Simulation summary

| Crystal | Symmetry | System | Functional | Result | lab value |
|---|---|---|---|---|---|
| rhombohedral InGeTe3 | R-3, rhombohedral | temperature: 300 | r2SCAN+rVV10 | κL along the highest-κ direction at room temperature (r2SCAN, BTE) 2.30 W/mK; isotopically pure average lattice thermal conductivity at room temperature (r2SCAN, BTE) 1.79 W/mK; four-phonon scattering fraction for heat-carrying modes at room temperature from the Boltzmann transport equation with r2SCAN 6.0 %; thermal-conductivity-weighted median phonon mean free path at room temperature from r2SCAN BTE calculations 37.0 nm; lattice thermal conductivity along the a axis at room temperature from the Boltzmann transport equation with r2SCAN 2.30 W/mK; lattice contribution to the thermal conductivity along b at room temperature (Boltzmann transport, r2SCAN meta-GGA) 2.30 W/mK | thermal conductivity 1.083 W/(m K) (polycrystal, 300 K, less the electrons' part, total conductivity less the Wiedemann-Franz electronic part) |
| monoclinic Fe7Si4O16 | P2_1/c, monoclinic | - | r2SCAN+U | phonon mean free path at 50% cumulative lattice thermal conductivity at room temperature (BTE, r2SCAN+U) 39.9 nm; r2SCAN+U BTE 4ph share of heat-carrying phonon scattering at room temperature 5.3 % | - |